Simulation summary

* Sr2SnI6 (space group R-3m): rev-vdW-DF2 volume 44 Å³ per atom
* Nb5IrGa2 (space group I4/mmm): r2SCAN+SOC volume 17 Å³ per atom
* MgLaNi<sub>2</sub>In<sub>2</sub> (space group No. 164): r2SCAN volume 21 Å³ per atom
* Mg<sub>2</sub>Be<sub>3</sub>S<sub>4</sub>Se (space group No. 44): PBEsol mean electron effective mass 0.44 electron masses
* double perovskite NaLa<sub>2</sub>TaO<sub>6</sub>, -0.5% equibiaxial strain in (001): HSE06 computed smallest direct gap 5.890 eV, energy relative to the unstrained cell 0.540 meV/atom, mean in-plane stress, positive in tension -1.038 GPa
* Rb2TiClBr5 (space group I4mm): vdW-DF formation energy -1.9 eV per atom
* Ga2TeS (space group P-6m2), P3m1 order with 0% unlike pairs: LDA formation energy -0.4 eV per atom
* Cs2CdF4 (space group I4/mmm), on the lattice of Cs2MnF4: r2SCAN bulk modulus 59 GPa
* Ba2CuFeO3S (space group P4/nmm), -2.4% biaxial strain in the (100) plane: LDA net magnetic moment 0.6 μB per atom
* Ir3Pd (space group Pmmn): HSEsol density of states within about 0.2 eV of the Fermi level 1.005 states/eV per atom
* BaBi2O6 (space group P-31m): PBEsol formation energy -1.4 eV per atom
* Ti<sub>2</sub>CoPd (space group No. 123): MACE-MPA-0 (machine-learned potential) (remark: without LO-TO splitting) highest zone-center phonon frequency 254 cm⁻¹
* W8Pt (space group I4/mmm): PET-MAD-S 1.6 (machine-learned potential) (remark: without LO-TO splitting) highest zone-center phonon frequency 206 cm⁻¹
* Ge<sub>3</sub>Se<sub>2</sub>S (space group No. 38), +1.6% equibiaxial strain in (001): vdW-DF-C09 density of states within about 0.2 eV of the Fermi level 0.067 states/eV per atom
* Al<sub>2</sub>Ga<sub>5</sub>N<sub>4</sub>As<sub>3</sub> (space group No. 44): rev-vdW-DF2 formation energy -0.3 eV per atom
* ordered K0.5Rb1.5NaIrBr6 (space group Cm, no. 8): PBEsol volume 33 Å³ per atom
* Cu<sub>2</sub>CrSe<sub>4</sub> (space group No. 40): rev-vdW-DF2 formation energy -0.1 eV per atom
* LiBa<sub>2</sub>Fe<sub>2</sub>N<sub>3</sub> (space group No. 15): HSE06 computed smallest direct gap 1.950 eV, largest spin moment on one atom 3.187 μB
* CsCl-type AgLi (space group Pm-3m), on the lattice of AgZn: AM05 density of states within about 0.2 eV of the Fermi level 0.300 states/eV per atom, mean Fermi velocity 10.07 10⁵ m/s
* Pt2Al3 (space group P-3m1), +1.2% uniaxial strain along [0001]: HSE06 computed band gap 0.0 eV
* Zn<sub>2</sub>LaSi<sub>2</sub> (space group No. 123): TASK density of states within about 0.2 eV of the Fermi level 0.258 states/eV per atom
* C8H26Al2N4 (space group P-1), at 4.5 GPa: r2SCAN+D4 volume 7 Å³ per atom
* Sr<sub>2</sub>CuF<sub>6</sub> (space group No. 64): PBEsol volume 15 Å³ per atom [observed: volume 14.88 Å³/atom (diffraction)]
* tetragonal copper nitroprusside (FeCuC<sub>5</sub>N<sub>6</sub>O): r2SCAN volume 20 Å³ per atom